DFT results

At the r2SCAN level, Ta substituting for Ti (site 1 of 2) in Ti4AlSiC2 [P-6m2] (1 in 16) shows a unit-cell parameter a of 3.055 Å, a unit cell dimension c of 13.24 Å, a mean dopant-site bond length (CN = 3) of 2.156 Å and a relative change in mean atomic volume of 0.192 %.
At the LDA level, AuAgRhY3Mg3 [P-6, No. 174] shows a DOS within ~0.4 eV of EF of 0.763 states/eV per atom.
According to r2SCAN, beta-germanium nitride [P63/m, No. 176] has a unit-cell parameter a of 8.043 Å and a unit cell dimension c of 3.080 Å. Experiment gives Ge3N4 (P63/m) a = 8.032 Å (powder diffraction).
At the PBEsol level, a PtRu(10-11) slab [R-3m, No. 166] (4.7 Å film) shows a specific surface energy of 2.50 J m-2.
At the N12-SX level, a slab model of the (10-10) surface of SnPbS2 (about 8 Å thick ({211} on the underlying cubic axes), with Zn for the outermost Pb) shows an ionization potential of 4.88 eV.
At the HSE12s level, a slab model of the (0001) surface of Sn2V (about 7 Å thick, with Pb for the outermost Sn) shows a net spin moment of 1.14 μ_B/atom.
At the PBEsol+D3(BJ) level, a CaLi4Sb2(11-20) slab [R-3m, No. 166] (9.3 Å film) (remark: doubtful: it includes the strain energy of another functional's geometry) shows a specific surface energy of 0.88 J m-2.
According to r2SCAN, a Pd8Mn(100) slab [I4/mmm, No. 139] (8.2 Å film) has a DOS within ~0.2 eV of EF of 1.002 states/eV per atom, a spin polarization ratio near the Fermi energy of -30.94 % and a highest spin moment of any atom of 4.141 μ_B.
According to MACE-MPA-0 (machine-learned potential), Ni2Co2Ru3 [Cm, No. 8] has a ΔHf of 0.15 eV/atom.
According to BEEF-vdW, a neutral Sr vacancy (11-fold site) in Sr6RhGa2 [P31m] (27-atom cell) has a DOS within ~0.4 eV of EF of 0.736 states/eV per atom.
According to PBEsol, the point defect Cd_Ag in Ag3SO4F [P-43m, No. 215] (1 in 12) (remark: doubtful) has a substitution energy E_sub of -1.16 eV.
At the PBEsol level, an Ag2Au7(0001) slab [P-31m, No. 162] (14.2 Å film) (remark: doubtful) shows a WF of 5.18 eV.
According to PBEsol, a cesium graphite(10-10) slab [P6/mmm, No. 191] (17.2 Å film) has a mean NN distance of 1.619 Å, a distance between the top and bottom atomic planes of the slab of 18.00 Å and a minimum nearest-neighbour distance of 1.427 Å.
According to r2SCAN, Ta3TiRh4Cu16 [P-43m] has a volume per atom of 12.6 Å³ per atom.
At the LDA level, Mn5Si [P4/mmm, No. 123] shows a DOS within ~0.2 eV of EF of 1.587 states/eV per atom and a highest spin moment of any atom of 0.000 μ_B.
At the r2SCAN level, a slab model of the (001) surface of InBa4O (about 9 Å thick (on the ordered crystal's own axes), with Pb for the outermost Ba) shows a calculated band-gap energy of 0.00 eV.
At the LAK level, K3AgAu2As2 [C2/m] shows a volume per atom of 29.4 Å³ per atom.
At the LDA level, HfZrVSe6 [R3] shows a ΔHf of -1.13 eV/atom.
According to r2SCAN, an AlAu(100) slab [P4/nmm, No. 129] (10.6 Å film) has a specific surface energy of 1.08 J m-2.
At the v2-sregTM level, the point defect S_C in MoVC [Pca21, No. 29] (1 in 8) shows a DOS within ~0.4 eV of EF of 0.619 states/eV per atom.
According to PBEsol, the point defect Mg_Zn (site 3 of 3) in Zn12Y [C2/m, No. 12] (1 in 24) has a DOS within ~0.4 eV of EF of 0.227 states/eV per atom.
According to r²SCAN+SOC, a Ti5Sb(010) slab [Cmmm, No. 65] (19.5 Å film) has a WF of 4.40 eV.
According to mBEEF, a neutral In-on-P antisite in In2GaP2As [P-3m1] (24-atom cell) has a DOS within ~0.4 eV of EF of 0.347 states/eV per atom.
According to r²SCAN+rVV10, B substituting for Sn in 1T-SnSe2 [P-3m1] (1 in 9) has a calculated E_gap (HOMO-LUMO) of 0.000 eV.
At the HISS level, the (010) surface of VW4Si10 [Fmmm] (7.8 Å film) (remark: doubtful: it includes the strain energy of another functional's geometry) shows a specific surface energy of 2.93 J m-2.
According to rVV10, V2MgO2F8 [C2/m, No. 12] has an isotropic shear modulus μ (Hill approximation) of 9.41 GPa, an E_Hill of 25.00 GPa and a Poisson's ratio from the Hill-averaged bulk and shear moduli of 0.329.
At the PBEsol level, a slab model of the (101) surface of Al6Ta (about 8 Å thick ({771} on the underlying cubic axes), with Ga for the outermost Al) shows a mean NN distance of 2.730 Å, a geometric thickness (center to center of the outermost atoms) of 7.737 Å and a dNN between a substituted site and the rest of the film of 2.734 Å.
At the AM05 level, PbSnCd2As2Sb2 [C2, No. 5] shows a ΔHf of 0.05 eV/atom.
At the PBEsol level, Nb2SiC [P63/mmc, No. 194] shows a volume per atom of 13.6 Å³ per atom.
At the PBEsol level, the point defect N_i× in PtCaN [P42/mmc, No. 131] (24-atom cell, from the pure elements) (remark: doubtful) shows a defect formation enthalpy ΔHf of 1.95 eV.
According to LDA, Au substituting for Cu in CaCu2O3 [Pmmn] (1 in 16) (remark: doubtful: it includes the strain energy of another functional's geometry) has a substitution energy E_sub of 1.46 eV.
According to HSE06, a slab model of the (010) surface of AlZnZr2 (about 8 Å thick (on the ordered crystal's own axes), with Sn for the outermost Al) has a WF of 3.38 eV.